## GaAl2N3 [I-4m2]
PET-OMAD-S (machine-learned potential) results
energy of formation: -1.18 eV per atom

## Ag [Fm-3m], under biaxial strain of +1.5% in the (001) plane
SCC-DFTB (tight binding) results
remark: doubtful: the k-mesh, or the interpolation on it, may be too coarse
volume: 19.2 Å³ per atom
expt.: unstrained Ag (Fm-3m): volume 17.05 Å³/atom (293 K, diffraction)

## rutile-type IrO2, under biaxial strain of +0.8% in the (001) plane
GGA-PBEsol results
strain normal to the (001) plane: -0.522 %

## Au2AgSn [P-6m2]
GGA-PBEsol results
remark: doubtful
lattice constant a: 4.214 Å
lattice constant c: 5.498 Å
mean distance to the nearest neighbour: 2.754 Å

## PtCu2Al [P-3m1]
GGA-PBEsol results
elastic Debye temperature: 355.1 K

## rock-salt MgS, P = 10 GPa
HSE06@PBE results
theoretical band gap: 4.13 eV

## BaCO3 [R3m], +4.5% strain along the [0001] axis, no transverse cell relaxation
PBE+D3(BJ) results
energy relative to the unstrained cell: 2.838 meV/atom
uniaxial stress, positive in tension: 1.655 GPa

## rock-salt CaS [Fm-3m], under biaxial strain of +1.6% in the (001) plane
GGA-PBEsol results
shear modulus (Hill average): 39.61 GPa
Young's modulus (Hill average): 95.86 GPa
energy relative to the unstrained cell: 5.130 meV/atom
mean in-plane stress, positive in tension: 2.223 GPa
Poisson's ratio (Hill average): 0.210

## rock-salt SnTe
PET-OMAD-S (machine-learned potential) results
remark: without LO-TO splitting
top optical phonon: 32 cm⁻¹
expt.: zone-centre TO phonon 3.2 meV (rock salt, 4 K)

## TaAlRu2 [P4/mmm]
GGA-PBEsol results
elastic Debye temperature: 450.5 K

## CaPbTe2 [P4/mmm]
GGA-PBEsol results
bulk modulus: 43 GPa

## NaSbN2 [R-3m]
GGA-PBEsol results
lowest optical phonon at the zone centre (negative if imaginary): 137.5 cm⁻¹
mean lattice thermal conductivity at 300 K: 19.38 W/(m K)
lattice thermal conductivity across the c axis at 300 K: 26.58 W/(m K)
lattice thermal conductivity along the c axis at 300 K: 4.974 W/(m K)
mean lattice thermal conductivity at 300 K with a single isotope of each element: 19.53 W/(m K)

## zinc-blende BP, -1% [111] uniaxial strain
PET-OMAD-S (machine-learned potential) results
energy relative to the unstrained cell: 1.342 meV/atom
uniaxial stress, positive in tension: -3.676 GPa

## vacancy-ordered double perovskite Rb2SnBr6
GGA-PBEsol results
volume: 33.3 Å³ per atom

## C [Fd-3m], under biaxial strain of -2% in the (001) plane
revPBE results
theoretical band gap: 3.89 eV
expt.: C (diamond, Fd-3m): band gap 5.47 eV (undoped)

## fluorite CdF2 [Fm-3m]
GGA-PBEsol results
remark: without LO-TO splitting
top optical phonon: 301 cm⁻¹
expt.: highest zone-centre phonon 315 cm⁻¹ (300 K, Raman scattering)

## L12 PtCu3, under biaxial strain of +0.75% in the (111) plane
SevenNet-l3i5 (machine-learned potential) results
energy relative to the unstrained cell: 1.336 meV/atom
mean in-plane stress, positive in tension: 2.170 GPa

## B2 TiRu, P = 3 GPa
r2SCAN meta-GGA results
resistivity at 300 K: 5.1 μΩ cm

## Hf2TiN3 [P-3m1]
GGA-PBEsol results
remark: without LO-TO splitting
top optical phonon: 552 cm⁻¹

## CuPt-ordered InAlP2 [R3m]
GGA-PBEsol results
shear modulus (Hill average): 38.01 GPa
Young's modulus (Hill average): 97.73 GPa
elastic constant C11: 133.7 GPa
elastic constant C12: 50.47 GPa
elastic constant C13: 42.53 GPa

## Ti2PtAl [P4/mmm]
GGA-PBEsol results
density of states within about 0.2 eV of the Fermi level: 1.147 states/eV per atom
mean Fermi velocity: 3.110 10⁵ m/s

## beta-SrBr2
PET-OMAD-S (machine-learned potential) results
shear modulus (Hill average): 10.81 GPa
Young's modulus (Hill average): 28.98 GPa
elastic constant C11: 61.08 GPa
elastic constant C12: 14.86 GPa
elastic constant C44: 6.14 GPa
Poisson's ratio (Hill average): 0.340

## LiPN2 [I-42d], -1% [100] uniaxial strain
r2SCAN meta-GGA results
remark: doubtful
hole mass (harmonic mean over directions): 1.257 m_e

## Ni3Si [Pm-3m], -1.6% uniaxial strain along [111]
GGA-PBEsol results
remark: doubtful
resistivity from phonons at 300 K (in the basal plane): 36.47 μΩ cm
resistivity from phonons at 300 K (along c): 34.56 μΩ cm
electron-phonon coupling constant λ: 0.108
electrons' mean free path at 300 K: 10.75 nm
expt.: unstrained Ni3Si (Pm-3m): resistivity 90 μΩ cm (295 K, upper end of the range 80–90 quoted in a review's table), resistivity 93 μΩ cm (293 K)

## CsCl-type BePd
GGA-PBEsol results
density: 8.739 g/cm³
mean distance to the nearest neighbour: 2.424 Å
lattice constant a: 2.799 Å
mean distance from the Be site to its 8 nearest neighbours: 2.424 Å
expt.: density 8.54 g/cm³ (X-ray density), a = 2.81 Å (CsCl type)

## NaCl-type SrSe
GGA-PBE results
bulk modulus: 41 GPa
expt.: bulk modulus 45.2 GPa (powder)

## Y2C [R-3m], +1.5% biaxial strain in the (0001) plane
DFT-LDA results
density of states within about 0.2 eV of the Fermi level: 0.976 states/eV per atom
mean Fermi velocity: 2.137 10⁵ m/s
energy relative to the unstrained cell: 6.251 meV/atom
mean in-plane stress, positive in tension: 2.795 GPa

## antifluorite Na2O
LAK results
remark: doubtful
hole mass (harmonic mean over directions): 5.651 m_e

## CoPtIrAl3 [P4mm]
GGA-PBEsol results
energy of formation: -0.82 eV per atom

## nickeline (NiAs) [P63/mmc], -1% biaxial strain in the (0001) plane
GGA-PBEsol results
remark: doubtful
mean Fermi velocity: 5.610 10⁵ m/s

## NaNGeO [R3m]
LAK results
mean electron mass: 0.35 electron masses

## PbBrCl [P4/nmm]
GLLB-SC results
theoretical band gap: 4.56 eV